{"formula": "Cd1 S4 Se1 Zn4", "sg": "#8", "xc": "DFT (PBEsol)", "volume [Å³/atom]": 20.9}
{"formula": "matlockite-type SrFCl", "sg": "P4/nmm", "case": "O substituting for F, 12.5% O", "xc": "DFT (PBEsol)", "net spin moment of the cell [μB]": 1, "largest spin moment on one atom [μB]": 0.428}
{"formula": "beta-Si3N4", "case": "substitutional C on the N site (site 2 of 2), x_C = 6.25%", "xc": "DFT (PBEsol)", "net spin moment of the cell [μB]": 1, "largest spin moment on one atom [μB]": 0.343}
{"formula": "Pd5CdSe", "sg": "P4/mmm", "case": "neutral Se-on-Cd antisite, 28-atom cell", "xc": "DFT (PBE)", "mean outward shift of the defect site's first shell of neighbours [Å]": -0.014, "largest shift of a host atom [Å]": 0.043}
{"formula": "β-MgCl2", "sg": "P-3m1", "case": "neutral Mg vacancy, under +1% of biaxial strain in the (0001) plane, 72-atom cell", "xc": "r2SCAN+D4", "net spin moment of the cell [μB]": 2, "largest spin moment on one atom [μB]": 0.238}
{"formula": "Ge1 Li18 Si7", "sg": "#156", "xc": "PW91", "volume [Å³/atom]": 15.3}
{"formula": "intermetallic RuNiAl2", "sg": "#123", "xc": "DFT (PBE)", "volume [Å³/atom]": 12.9}
{"formula": "Cd1 S4 Te1 Zn4", "sg": "#160", "xc": "Stillinger-Weber (force field)", "shear modulus (Hill average) [GPa]": 37.01, "Young's modulus (Hill average) [GPa]": 98.40, "Poisson's ratio (Hill average)": 0.329, "longitudinal speed of sound in a polycrystal [km/s]": 5.610, "transverse speed of sound in a polycrystal [km/s]": 2.830, "elastic Debye temperature [K]": 334.0}
{"formula": "3R-MoS2", "sg": "#160", "case": "sheet, layer count 1", "xc": "DFT (PBE)", "calculated smallest direct gap [eV]": 1.809}
{"formula": "alpha-PbO", "sg": "#129", "case": "sheet, 2-layer slab", "xc": "HSE06@PBE", "calculated band gap [eV]": 2.98, "experimental value": "bulk PbO (litharge (α, tetragonal), P4/nmm): band gap 1.9 eV"}
{"formula": "hafnium titanium oxide HfTiO4", "sg": "#113", "xc": "DFT (PBEsol)", "lattice constant a [Å]": 4.703, "lattice constant c [Å]": 6.149, "density [g/cm³]": 7.088, "mean distance to the nearest neighbour [Å]": 1.969, "shortest distance between two atoms [Å]": 1.941, "experimental value": "HfTiO4 (Pbcn): density 7.21 g/cm³"}
{"formula": "Br6 Ge1 Zn1", "sg": "#146", "case": "sheet, 3-layer slab", "xc": "PBEsol+D3", "remark": "doubtful", "electron affinity [eV]": 5.60}
{"formula": "iron cobalt boride FeCoB2", "sg": "#31", "case": "(100) slab, film 7.5 angstroms in thickness", "xc": "PET-OMat-S (machine-learned potential)", "surface energy [J/m2]": 2.97}
{"formula": "CoPtNi", "sg": "Imm2", "case": "(100) surface, 5.3 Å film", "xc": "DFT (PBE)", "net moment [μB/atom]": 1.06}
{"formula": "Cu2InAlO4", "sg": "P-3m1", "xc": "DFT (PBE)", "calculated band gap [eV]": 0.60}
{"formula": "magnesium titanium oxide MgTiO3", "sg": "#12", "xc": "rigid-ion Morse (force field)", "shear modulus (Hill average) [GPa]": 37.51, "Young's modulus (Hill average) [GPa]": 103.2, "Poisson's ratio (Hill average)": 0.376, "longitudinal speed of sound in a polycrystal [km/s]": 7.340, "transverse speed of sound in a polycrystal [km/s]": 3.275, "elastic Debye temperature [K]": 488.6, "experimental value": "MgTiO3 (R-3): Debye temperature 687 K (from elastic constants, from the density and sound velocities measured by Liebermann); MgTiO3 (ilmenite structure, R-3): longitudinal speed of sound 8.38 km/s (polycrystal), transverse speed of sound 4.49 km/s (polycrystal)"}
{"formula": "titanium zirconium niobium oxide TiZr2NbO8", "sg": "#47", "xc": "rSCAN", "largest spin moment on one atom [μB]": 0.437}
{"formula": "Ga2NAs", "sg": "P-4m2", "case": "neutral Ga-on-As antisite, 32-atom cell, from the pure elements", "xc": "SevenNet-0 (machine-learned potential)", "defect formation energy [eV]": 0.81}
{"formula": "intermetallic TlGa3Al4", "sg": "#166", "xc": "MACE-MPA-0 (machine-learned potential)", "remark": "doubtful: the cell and its end members may not have kept one structure", "energy of mixing from GaAl and TlAl in the R-3m structure [meV/atom]": 56.94}
{"formula": "platinum lead tin silicide Pt10PbSnSi2", "sg": "#47", "case": "neutral Sn-on-Si antisite defect, 28 atoms per supercell", "xc": "DFT (PBEsol)", "mean outward shift of the defect site's first shell of neighbours [Å]": 0.129, "largest shift of a host atom [Å]": 0.150}
{"formula": "In2AlP3", "sg": "Imm2", "case": "(100) surface, 8.1 Å film", "xc": "HSE06@PBE", "calculated band gap [eV]": 2.10}
{"formula": "Ni", "sg": "#225", "case": "substitutional In atom, x_In = 3.7%", "xc": "DFT-LDA", "lattice constant a [Å]": 3.458, "mean distance from the doped site to its 12 nearest neighbours [Å]": 2.500, "change in volume per atom [%]": 3.058}
{"formula": "magnesium phosphide Mg3P2", "sg": "#164", "xc": "PBE+D3", "calculated smallest direct gap [eV]": 1.840, "experimental value": "Mg3P2 (Ia-3): band gap 1.6 eV (approximate value)"}
{"formula": "Ge1 Ni8 Si3", "sg": "#6", "xc": "DFT (PBE)", "energy of formation [eV/atom]": -0.49}
{"formula": "Re1 S1 Se1", "sg": "#164", "xc": "optB88-vdW", "density of states within about 0.2 eV of the Fermi level [states/eV per atom]": 0.678}
{"formula": "Bi2Sb2STe5", "sg": "Pm", "case": "sheet, 1 layer", "xc": "PBE+D3(BJ)", "calculated smallest direct gap [eV]": 1.042}
{"formula": "As2 In3 P1", "sg": "#5", "xc": "SevenNet-l3i5+D3(BJ) (machine-learned potential)", "elastic Debye temperature [K]": 240.6}
{"formula": "Ge2 Si2 Ta1 Ti1(100)", "sg": "#5", "case": "film 8.5 angstroms in thickness", "xc": "vdW-DF", "work function [eV]": 4.15}
{"formula": "intermetallic Ru11Rh", "sg": "#38", "case": "neutral vacant Ru site (site 7 of 8), supercell of 36 atoms, under ruthenium-rich conditions", "xc": "r2SCAN+D3(BJ)-ATM", "remark": "doubtful: it includes the strain energy of another functional's geometry", "defect formation energy [eV]": 2.93}
{"formula": "Ge1 Hf1 O7 Sc2(010)", "sg": "#8", "case": "film 4.4 angstroms in thickness", "xc": "DFT (PBEsol)", "surface energy [J/m2]": 1.29}
{"formula": "Ga1 In2 Sb3 Se6 Te3", "case": "sheet", "xc": "DFT-LDA", "remark": "doubtful: it includes the strain energy of another functional's geometry", "energy of formation [eV/atom]": -0.26}
{"formula": "zirconium tantalum carbide ZrTa2C3", "sg": "#47", "case": "neutral vacant C site (site 4 of 4), 24 atoms per supercell", "xc": "DFT (r2SCAN)", "density of states within about 0.4 eV of the Fermi level [states/eV per atom]": 0.248}